With SevenNet-0 (machine-learned potential), we obtain for YTaBi2O8 (Immm, #71) a Debye temperature from elastic constants of 346.6 K.
With LDA, we obtain for NbSeS (P-3m1, #164) (P-3m1 configuration, 38% heteroatomic pairs) a density of states within about 0.4 eV of the Fermi energy of 0.557 states/eV per atom.
Calculations on RaPtCl6 (R-3m, #166) (+1.5% (0001) biaxial strain) with SG4 yield a median energy of optical transitions of 6.015 eV, an E(ε) − E(0) of 0.390 meV/atom and an average in-plane stress (tensile positive) of 0.254 GPa.
With r2SCAN, we obtain for Lu2ScNbO7 (Cm, #8) a ρ of 5.917 g/cm3, a nearest-neighbor distance averaged over all atoms of 1.962 angstrom, a lattice parameter a of 6.738 angstrom, a b lattice parameter of 9.325 angstrom, a unit cell dimension c of 5.444 angstrom and a lattice angle β of the conventional cell of 100.3 °.
Calculations on NaBe4P3 (R-3m, #166) with SevenNet-l3i5 (machine-learned potential) (remark: without LO-TO splitting) yield a top zone-centre optical mode of 646 cm-1.
Calculations on In2Ga2AsSb3 (P3m1) with PET-OMat-S (machine-learned potential) (remark: without LO-TO splitting) yield a top zone-centre optical mode of 202 cm-1.
With PBEsol, we obtain for W2S3 (P21/m) (+1% biaxial strain in the (001) plane, other dimensions held) a density of states within about 0.2 eV of the Fermi energy of 0.399 states/eV per atom, an E(ε) − E(0) of 2.623 meV/atom and an average in-plane stress (tensile positive) of 2.772 GPa.
With r2SCAN-L, we obtain for NaLaIn2I6 (R3, #146) a hole effective mass (harmonic mean over directions) of 1.407 m0.
With r2SCAN, we obtain for W3MoO12 (Pmm2, #25) (-1% (010) biaxial strain) (remark: doubtful) a hole effective mass (harmonic mean over directions) of 1.601 m0.
Calculations on PtAu3Pd3Al (C2/c, #15) with PBEsol yield a K0 of 197 GPa.
With PBEsol, we obtain for Sc3CoRh2Pt6 (C2/m, #12) ((001) plane strained biaxially by -3.6%, remaining dimensions unchanged) a density of states within about 0.4 eV of the Fermi energy of 0.796 states/eV per atom, a DOS spin polarization near EF of -8.83 %, a largest local spin magnetic moment μ_spin of 0.767 μ_B, an E(ε) − E(0) of 71.12 meV/atom and an average in-plane stress (tensile positive) of -23.38 GPa.
Calculations on Sr2PtAuIn12 (I4/mmm, #139) with PBEsol yield a density of states within about 0.4 eV of the Fermi energy of 0.318 states/eV per atom.
With HSE06, we obtain for Pt2GaSn (Fdd2, #43) a theoretical E_gap of 0.00 eV.
Calculations on Ti4CoNi3Si4 (Pm, #6) with MACE-MPA-0 (machine-learned potential) yield a mean atomic volume of 13.2 A^3/atom.
As measured, unstrained MnFe2Si (Fm-3m) has a volume of 10.92 Å³/atom (diffraction). Calculations on full-Heusler MnFe2Si (+1.5% (001) biaxial strain) with PBEsol yield a mean atomic volume of 10.7 A^3/atom.
Calculations on Ni5Au3 (Cmmm, #65) with HSE12s (remark: doubtful: the cell isn't fully relaxed) yield a theoretical E_gap of 0.00 eV.
With HSE06, we obtain for Ca2H3Br (P-3m1, #164) (under uniaxial strain of +1.6% in the [0001] direction) a theoretical Eg^dir of 2.901 eV, an E(ε) − E(0) of 0.845 meV/atom and a uniaxial stress (tension positive) of 1.239 GPa.
With rMS-RPBEl, we obtain for TlCdCrF6 (P312, #149) a largest local spin magnetic moment μ_spin of 2.864 μ_B.
As measured, CF5NS2 (P-1) has a = 4.851, b = 7.407, c = 7.946 Å (single crystal, low-temperature single-crystal X-ray diffraction, on the paper's own axes). Calculations on CF5NS2 (P-1, #2) (at 4.5 GPa) with HSE06+D3 yield a lattice parameter a of 4.551 angstrom, a b lattice parameter of 6.791 angstrom, a unit cell dimension c of 7.224 angstrom, a ρ of 2.771 g/cm3, a nearest-neighbor distance averaged over all atoms of 1.488 angstrom and a shortest F–neighbor distance in the first coordination shell of 1.565 angstrom.
With PBE0-1/3, we obtain for Mg6MnO8 (Fm-3m) (-1% uniaxial strain along [001]) a theoretical E_gap of 5.81 eV.
In the lab, SnS2 (phase not stated) shows a band gap of 2.18 eV (bulk). With r2SCAN, we obtain for SnS2 (Fd-3m, #227) a theoretical E_gap of 1.54 eV.
With SevenNet-l3i5 (machine-learned potential), we obtain for HfPtSi (P-62m, #189) a Voigt–Reuss–Hill shear modulus of 59.05 GPa, a VRH Young's modulus of 160.5 GPa, a c11 of 267.6 GPa, a c12 of 154.2 GPa, a c13 of 152.7 GPa and a c33 of 252.1 GPa.
With r2SCAN+D3(BJ), we obtain for C4H5N3O5 (P-1, #2) (at 3 GPa) (remark: doubtful) a hole effective mass (harmonic mean over directions) of 2.831 m0.
With SOGGA, we obtain for W2V2SSe7 (P3m1, #156) a theoretical E_gap of 0.00 eV.
Calculations on LaAlSe2 (Cm, #8) (at 6 GPa) with r2SCAN (remark: doubtful) yield a theoretical E_gap of 0.46 eV.
In the lab, ScNbO4 (monoclinic wolframite-type, P2/c) shows a band gap of 4.8 eV (powder, UV-vis diffuse reflectance). With HSE06, we obtain for ScNbO4 (C2/c, #15) a theoretical Eg^dir of 5.138 eV and a ΔE (vs. P-4m2 phase) of -119.7 meV/atom.
Calculations on Ti2MoNi (Fm-3m, #225) with PBEsol yield a mean atomic volume of 14.1 A^3/atom.
Experimentally, Mo2FeB2 (P4/mbm) has a volume of 10.60 Å³/atom (diffraction). Calculations on Mo2FeB2 (P4/mbm, #127) with SevenNet-l3i5 (machine-learned potential) yield a mean atomic volume of 10.5 A^3/atom.
Experimentally, C (cubic, Fd-3m) has a bulk modulus of 442 GPa (298 K). With GFN1-xTB (tight binding), we obtain for lonsdaleite (C) (P63/mmc, #194) a K0 of 529 GPa.
With HSE06, we obtain for CaCo2Ga2 (I4/mmm, #139) a lowest zone-center optical phonon frequency (negative if imaginary) of 121.3 cm-1.
With LDA, we obtain for cubic BaZrO3 (Pm-3m) (-3% biaxial strain in the (110) plane, other dimensions held) an electron effective mass of 0.46 m0.
Calculations on Ba6InBiSb (P-6) with SevenNet-0 (machine-learned potential) yield a mean atomic volume of 45.1 A^3/atom.